When ordered Ba0.5Ca0.5O [Pnma] is calculated with HSEsol, the computed smallest direct gap is 4.185 eV.

When the (010) surface of CrPdAs [Pnma] (7.5 Å film) is calculated with r²SCAN, the mean distance to the nearest neighbour is 2.498 Å, the distance between the film's outermost nuclei is 5.911 Å and the shortest distance between two atoms is 2.448 Å.

We ran r²SCAN on CrB-type MnB and found that its lattice constant a is 2.972 Å, its lattice constant b is 7.624 Å and its lattice constant c is 2.945 Å. Experimentally, MnB (Cmcm) has a = 3.01, b = 7.639, c = 2.942 Å (single crystal, single-crystal X-ray diffraction, on the paper's own axes).

We ran AM05 on a neutral Ta-site vacancy in LiSr3TaO6 [R-3c] (44-atom cell, from the pure elements) (remark: doubtful: it includes the strain energy of another functional's geometry) and found that its formation energy is 16.73 eV.